Simulation summary

* MgSe (space group R3m, rhombohedral): r2SCAN+rVV10 bulk modulus B 51 GPa; vs experiment: MgSe (Fm-3m): bulk modulus = 62.8 GPa (powder, energy-dispersive X-ray diffraction under pressure)
* BaAgIn₆ (space group P4/mmm, tetragonal): r2SCAN meta-GGA bulk modulus B 45 GPa
* CaZnGe₂N₄ (space group I-4, tetragonal): r2SCAN meta-GGA bulk modulus B 143 GPa
* SrAgIn₂ (space group Cmcm, orthorhombic): r2SCAN meta-GGA bulk modulus B 48 GPa